Task: estimate the DFT-r2SCAN result for NbNi2TiZn2 in P-3m1 (pressurized to 10 GPa).
Answer: lattice parameter a 4.183 Å, unit cell dimension c 5.015 Å, density 8.499 g/cm3, avg. NN distance rNN 2.446 Å, smallest first-neighbour distance of zinc 2.416 Å and distance from zinc to the furthest atom in its first coordination sphere 2.741 Å

Q: What does DFT-r2SCAN give for IrMo3Ti4 in Pmmm?
A: The lattice parameter a is 3.092 Å, the lattice constant b is 4.469 Å, the unit cell dimension c is 8.907 Å, the density is 9.060 g/cm3 and the avg. NN distance rNN is 2.700 Å.

Task: estimate the DFT-r2SCAN result for In5Mg3Ni4 in P-43m.
Answer: lattice parameter a 6.122 Å, density 6.382 g/cm3, avg. NN distance rNN 2.643 Å and avg. distance from Mg to its 4 NNs 2.659 Å

Q: What does DFT-HSE06 give for orthorhombic tridymite (SiO2) in C2221 (+0.8% uniaxial strain along [100])?
A: The lattice parameter a is 5.070 Å, the lattice constant b is 8.849 Å, the unit cell dimension c is 8.386 Å, the density is 2.122 g/cm3, the avg. NN distance rNN is 1.605 Å and the smallest first-neighbour distance of silicon is 1.602 Å.
Experiment gives SiO2 (C2221) a = 5.034, b = 8.755, c = 8.212 Å (diffraction, on the paper's own axes). Experiment gives unstrained SiO2 (α-tridymite, C2221) a density of 2.26 g/cm³.

Q: What does DFT-r2SCAN give for AuBiS2 in R-3m?
A: The lattice parameter a is 4.219 Å, the unit cell dimension c is 22.26 Å, the density is 6.823 g/cm3, the avg. NN distance rNN is 2.410 Å, the smallest first-neighbour distance of bismuth is 2.830 Å and the distance from bismuth to the furthest atom in its first coordination sphere is 2.830 Å.

Task: estimate the DFT-r2SCAN result for delta-NTi.
Answer: lattice parameter a 4.240 Å, density 5.393 g/cm3, avg. NN distance rNN 2.120 Å and avg. distance from Ti to its 6 NNs 2.120 Å
In experiments on it, a = 4.23 Å and the density is 5.43 g/cm³ (theoretical density).

Q: What does DFT-r2SCAN give for C5NbSi3Ta in P3m1 (pressurized to 6 GPa)?
A: The lattice parameter a is 3.157 Å, the unit cell dimension c is 13.44 Å, the density is 5.985 g/cm3, the avg. NN distance rNN is 1.922 Å, the smallest first-neighbour distance of tantalum is 2.012 Å and the distance from tantalum to the furthest atom in its first coordination sphere is 2.130 Å.

Task: estimate the DFT-r2SCAN result for 4H-SZn in P63mc.
Answer: lattice parameter a 3.808 Å, unit cell dimension c 12.46 Å, density 4.137 g/cm3, avg. NN distance rNN 2.333 Å, smallest first-neighbour distance of zinc 2.332 Å and distance from zinc to the furthest atom in its first coordination sphere 2.338 Å
In the lab, it shows a = 3.814, c = 12.46 Å (4H). In the lab, SZn (phase not stated) shows a density of 4100 kg/m³ (Ag-activated scintillator).

Task: estimate the DFT-r2SCAN result for Na2PSe4Tl in I-42m.
Answer: lattice parameter a 7.424 Å, unit cell dimension c 8.239 Å, density 4.368 g/cm3, avg. NN distance rNN 2.529 Å, smallest first-neighbour distance of thallium 3.435 Å and distance from thallium to the furthest atom in its first coordination sphere 4.245 Å

Q: What does DFT-PBEsol give for LiCeS2 in R-3m?
A: The lattice parameter a is 3.996 Å, the unit cell dimension c is 18.16 Å, the density is 4.189 g/cm3, the avg. NN distance rNN is 2.744 Å and the avg. distance from Li to its 6 NNs is 2.730 Å.

Task: estimate the DFT-r2SCAN result for SrHOI in P63mc (at 6 GPa).
Answer: lattice parameter a 4.095 Å, unit cell dimension c 11.00 Å, density 4.815 g/cm3, avg. NN distance rNN 1.818 Å, smallest first-neighbour distance of oxygen 0.967 Å and distance from oxygen to the furthest atom in its first coordination sphere 0.967 Å

Task: estimate the r2SCAN+D3(BJ) result for S3Sb2 in P21/c (-1.6% isotropic strain within the (010) plane).
Answer: lattice parameter a 4.184 Å, lattice constant b 9.914 Å, unit cell dimension c 12.95 Å, density 4.427 g/cm3, avg. NN distance rNN 2.462 Å and smallest first-neighbour distance of antimony 2.432 Å
When unstrained S3Sb2 (stibnite, Pnma) is measured, the density is 4.63 g/cm³ (specific gravity of mineral).

Q: What does DFT-r2SCAN give for Al2NP in Pmn21 (-2% isotropic strain within the (001) plane)?
A: The lattice parameter a is 3.356 Å, the lattice constant b is 6.047 Å, the unit cell dimension c is 5.593 Å, the density is 2.895 g/cm3, the avg. NN distance rNN is 1.997 Å and the smallest first-neighbour distance of nitrogen is 1.885 Å.

Task: estimate the DFT-r2SCAN result for CMoN2Nb3 in Imm2.
Answer: lattice parameter a 4.388 Å, lattice constant b 4.388 Å, unit cell dimension c 8.599 Å, density 8.319 g/cm3 and avg. NN distance rNN 2.144 Å

Task: estimate the DFT-r2SCAN result for SnTaTi2 in Cmcm.
Answer: lattice parameter a 6.259 Å, lattice constant b 9.670 Å, unit cell dimension c 4.729 Å, density 9.177 g/cm3 and avg. NN distance rNN 2.773 Å

Q: What does DFT-HSE06 give for Ca2ZrSnN4 in P2/m (at 2 GPa)?
A: The lattice parameter a is 5.706 Å, the lattice constant b is 3.272 Å, the unit cell dimension c is 5.902 Å, the density is 5.540 g/cm3, the avg. NN distance rNN is 2.281 Å and the smallest first-neighbour distance of calcium is 2.438 Å.

Q: What does DFT-r2SCAN give for ordered Y3Al0.5Ga0.5Se2 in C2/m (+1.5% isotropic strain within the (001) plane)?
A: The lattice parameter a is 7.190 Å, the lattice constant b is 12.95 Å, the unit cell dimension c is 7.018 Å, the density is 5.177 g/cm3, the avg. NN distance rNN is 2.917 Å and the smallest first-neighbour distance of aluminum is 2.945 Å.

Q: What does DFT-r2SCAN give for Au4SbSn in P4mm?
A: The lattice parameter a is 4.306 Å, the unit cell dimension c is 6.743 Å, the density is 13.66 g/cm3, the avg. NN distance rNN is 2.778 Å and the avg. distance from Au to its 9 NNs is 2.954 Å.

Task: estimate the DFT-HSE06 result for double perovskite Sr2AlTaO6 in Fm-3m.
Answer: lattice parameter a 7.785 Å, density 6.747 g/cm3, avg. NN distance rNN 2.089 Å, smallest first-neighbour distance of aluminum 1.915 Å and distance from aluminum to the furthest atom in its first coordination sphere 1.915 Å
Experiment gives it a = 7.791 Å (double perovskite).

Q: What does DFT-r2SCAN give for GeTiV in P4/nmm?
A: The lattice parameter a is 3.569 Å, the unit cell dimension c is 7.041 Å, the density is 6.347 g/cm3, the avg. NN distance rNN is 2.572 Å and the minimum pair distance r_min around V sites is 2.524 Å.

Task: estimate the DFT-r2SCAN result for InSTl in Cmcm (-2.4% isotropic strain within the (001) plane).
Answer: lattice parameter a 3.868 Å, lattice constant b 13.58 Å, unit cell dimension c 6.212 Å, density 7.153 g/cm3, avg. NN distance rNN 2.734 Å and smallest first-neighbour distance of sulfur 2.578 Å

Task: estimate the DFT-r2SCAN result for Au2BiGe2Sb in Pm (+1% [001] uniaxial strain).
Answer: lattice parameter a 5.001 Å, density 10.57 g/cm3, avg. NN distance rNN 2.697 Å, smallest first-neighbour distance of germanium 2.605 Å and distance from germanium to the furthest atom in its first coordination sphere 2.656 Å

Q: What does DFT-r2SCAN give for Nb4Ta3 in I4/mmm (+0.75% isotropic strain within the (110) plane)?
A: The lattice parameter a is 3.302 Å, the unit cell dimension c is 23.27 Å, the density is 11.97 g/cm3, the avg. NN distance rNN is 2.846 Å, the smallest first-neighbour distance of niobium is 2.839 Å and the distance from niobium to the furthest atom in its first coordination sphere is 2.889 Å.

Q: What does r2SCAN+rVV10 give for ordered Sn0.25Ge0.75Se in Pm?
A: The lattice parameter a is 4.560 Å, the lattice constant b is 3.877 Å, the unit cell dimension c is 11.09 Å, the density is 5.526 g/cm3, the avg. NN distance rNN is 2.581 Å and the ∠(a, c) of the conventional cell is 90.26 °.